First-principles data

Compound	Symmetry	System	Theory	Remark	Result	observed
2H-silicon carbide	#186	-3% uniaxial strain along [1-100]	GW (G0W0 from LDA)	-	calculated smallest direct gap 4.971 eV	unstrained SiC (cubic, F-43m): smallest direct gap 6.0 eV (300 K)
TiVO4	#119	+3.6% uniaxial strain along [001], other dimensions held	DFT-PBEsol	-	net magnetic moment 0.17 μB/atom	-
MgAg2SiO4	#82	-	HSE06@PBE	-	calculated band gap 2.25 eV	-
ordered InSe0.75S0.25	#156	-	PBE+D3(BJ)	-	volume 28.5 Å³/atom	-
rubidium triiodide	#139	-	DFT (LDA)	doubtful: it relaxed to a cell whose proportions differ from the given one's by over 8%	volume 38.0 Å³/atom	-
Nb3AsP2	#5	+0.8% biaxial strain in the (100) plane	DFT-r2SCAN	-	volume 16.7 Å³/atom	-
ordered Sr0.5Ca0.5HfO3	#121	-2.4% biaxial strain in the (001) plane	DFT (LDA)	-	volume 12.3 Å³/atom	-
TaNb5N6	#187	+2.4% biaxial strain in the (0001) plane, other dimensions held	DFT-PBE	-	mean distance to the nearest neighbour 2.243 Å; shortest distance from Ta to its first shell of neighbours 2.242 Å; longest distance from Ta to its first shell of neighbours 2.242 Å	-
NaTaSe3	#161	-	DFT-PBEsol	doubtful	mean electron effective mass 0.47 m_e	-
K2NiAs2	Cmcm	-2.4% biaxial strain in the (100) plane	DFT (LDA)	-	longest distance from K to its first shell of neighbours 3.774 Å; strain normal to the (100) plane 2.397 %	-
carbon dioxide	#136	at 9 GPa	PET-OMAD-S+D3(BJ) (machine-learned potential)	-	volume 7.7 Å³/atom	CO2 (Pa-3) at ambient pressure: volume 14.82 Å³/atom (150 K, diffraction)
ordered In0.6Al0.4P0.4As0.6	#160	-	DFT-r2SCAN	-	calculated band gap 1.07 eV	-
In4SbAs3	P-43m	-	PET-MAD-S 1.6 (machine-learned potential)	-	shear modulus (Hill average) 22.58 GPa; Young's modulus (Hill average) 59.12 GPa; elastic constant C11 70.59 GPa; elastic constant C12 42.19 GPa; elastic constant C44 30.80 GPa; Poisson's ratio (Hill average) 0.309	-
Tm2Pt6Ni2P	Amm2	-	DFT-PBE	-	formation energy -0.83 eV/atom	-
tantalum nitride	#194	-	DFT-PBE	-	density of states within about 0.2 eV of the Fermi level 0.225 states/eV per atom	-
Ba3Fe2O6	#139	-	PBE+U	-	calculated gap between filled and empty bands at the mesh's k-points, which can be wider than the band gap (0 if under 0.1 eV) 1.64 eV	-